formula	space group	case	theory	remark	volume [Å³ per atom]	measured
alpha-SnO	-	+2.4% uniaxial strain along [110]	rVV10	-	19	unstrained SnO (P4/nmm): volume = 18.13 Å³/atom (296 K, diffraction)
CdZr3O	Cmcm	-	HSE06	-	18	-
CoPtNi2Ge2	P4mm	-	r2SCAN	doubtful: a missing or small moment may come from starting with too little spin, or none	13	-
PbSn4CdSe6	P2/m	-	MS-PBEl	-	27	-
Hf2Ti4PdSb	Pm	-	PBEsol	-	18	-
AmOCl	P4/nmm	-	PBEsol	-	17	volume = 18.08 Å³/atom (diffraction)
ZrSc5AlAs2	Amm2	-	PBEsol	-	20	-
Ni5Ge	Cmme	no spin	r2SCAN	-	11	-
RuCo2PtRh2Al6	Pmm2	-	r2SCAN	-	13	-
ScPb2TaO6	P4/mmm	at 8 GPa	r2SCAN	-	13	-
InB2	P6/mmm	-	MACE-MPA-0 (machine-learned potential)	doubtful: it relaxed to a cell whose proportions differ from the given one's by over 8%	12	-
Pd2CuGa	P4/mmm	-	PBEsol	-	14	-
BaAl4	I4/mmm	-0.75% biaxial strain in the (001) plane	SCAN	-	23	-
ordered PbSe0.5Te0.5	Pmn2_1	-	vdW-DF-cx	-	32	-
ordered Sc0.6In0.2Ga0.2N	Imm2	-3% biaxial strain in the (001) plane	PBEsol	-	11	-
Cu2AlBS4	Aem2	-	PBEsol	-	16	-
NbRu5CoAl5	I-4m2	at 6 GPa	r2SCAN+rVV10	-	13	-
ScAl6GaP8	P3m1	-	r2SCAN	-	21	-
ordered Fe7Al0.5Ga0.5	Cmmm	-	r2SCAN	-	12	-
Fe2CoNi	I4/mmm	-	PBEsol	-	11	-
Ba2BiBr	R-3m	-	PBEsol	-	41	-
C6H6Br2N2O	P-1	-	MACE-MPA-0+D3(BJ) (machine-learned potential)	doubtful: it relaxed to a cell whose proportions differ from the given one's by over 8%	13	-
ordered CdSe0.125Te0.875	R3m	-	Stillinger-Weber (force field)	-	33	-
HfTe2I2	P-1	-	PET-MAD-S 1.6+D3(BJ) (machine-learned potential)	-	35	-